Simulation summary

With PET-OMat-S (machine-learned potential), we obtain for InAlS2 [P-1, No. 2] a V/N of 26 A^3/atom.
Calculations on BaSrBi2O5 [Pnma, No. 62] with MACE-MPA-0 (machine-learned potential) yield a V/N of 22 A^3/atom.
With PET-OMat-S (machine-learned potential), we obtain for Hg8S6TeSe [Pm, No. 6] a V/N of 29 A^3/atom.
With DFT-HSE06, we obtain for CaIn2PbBr6 [R3, No. 146] a V/N of 38 A^3/atom.
With rev-vdW-DF2, we obtain for MoVSe4 [Pm, No. 6] a V/N of 20 A^3/atom.
With DFT (LDA), we obtain for SrRu2Ge2 [Fddd] a V/N of 20 A^3/atom.
Calculations on PtNiZn3 [C2/c] with MACE-MPA-0 (machine-learned potential) yield a V/N of 14 A^3/atom.
Calculations on TaSb [P213, No. 198] with mBEEF yield a V/N of 19 A^3/atom.
Measurements on PtSn2 (Fm-3m) find a volume of 22.25 Å³/atom (diffraction). With DFT-r2SCAN, we obtain for PtSn2 [P21/c] a V/N of 23 A^3/atom.
With Stillinger-Weber (force field), we obtain for HgZnSe2 [Pmn21] a V/N of 25 A^3/atom.
Calculations on Sc2CSe [R3m, No. 160] with DFT-HSE06 yield a V/N of 21 A^3/atom.
Calculations on Co5Al3 [Cmmm, No. 65] with DFT-PBEsol yield a V/N of 11 A^3/atom.
Calculations on Nb7WCo16 [P-43m, No. 215] with DFT-HSE06 yield a V/N of 12 A^3/atom.
With rVV10, we obtain for GeO [Imm2] a V/N of 20 A^3/atom.
Calculations on Ba2C2Br [C2/c, No. 15] with TM yield a V/N of 27 A^3/atom.
Calculations on Pt2Pd3Cu [P4/mmm] with PET-MAD-S 1.6 (machine-learned potential) yield a V/N of 15 A^3/atom.
Calculations on SnGeTe2S2 [C2, No. 5] with PET-MAD-S 1.6+D3(BJ) (machine-learned potential) yield a V/N of 30 A^3/atom.
With MS-B86bl, we obtain for LaIrZn [P-62m, No. 189] a V/N of 21 A^3/atom.
Calculations on Ti4Mo2NiRh [P4/mmm, No. 123] with DFT-PBEsol yield a V/N of 14 A^3/atom.
Calculations on HfTi2C [Cmmm] with DFT-r2SCAN yield a V/N of 16 A^3/atom.
Calculations on InGaAl2O6 [C2/c, No. 15] with r²SCAN+D3(BJ)-ATM yield a V/N of 11 A^3/atom.
With r²SCAN+D3(BJ), we obtain for Sn2Mo2S5Se3 [Cm, No. 8] a V/N of 22 A^3/atom.
With r²SCAN+D3(BJ)-ATM, we obtain for Ba2SrAg [R3m, No. 160] a V/N of 52 A^3/atom.
Calculations on Nb3VMo2Al2 [C2] with PET-OMAD-S (machine-learned potential) yield a V/N of 16 A^3/atom.
As measured, MgGa (I41/a) has a volume of 19.16 Å³/atom (diffraction). Calculations on MgGa [Cmcm, No. 63] with DFT-PBEsol yield a V/N of 20 A^3/atom.
Calculations on Zr6SnGeSi2 [Amm2, No. 38] with DFT-PBEsol yield a V/N of 19 A^3/atom.
With DFT-PBEsol, we obtain for In5GeSe3S [Cm, No. 8] a V/N of 23 A^3/atom.
Calculations on Mn2Fe3Co6Ge [Immm] with PET-OMat-S (machine-learned potential) yield a V/N of 12 A^3/atom.
With DFT-PBEsol, we obtain for Li2Si3GeAs6 [P1, No. 1] a V/N of 22 A^3/atom.
With SevenNet-l3i5 (machine-learned potential), we obtain for SrGaP [Pnma, No. 62] a V/N of 25 A^3/atom.
With PET-MAD-S 1.6 (machine-learned potential), we obtain for Ca2Ag8BiSb [P-4m2] a V/N of 21 A^3/atom.
Calculations on CaAg2SnGe [Cmcm, No. 63] with PET-OMat-S (machine-learned potential) yield a V/N of 23 A^3/atom.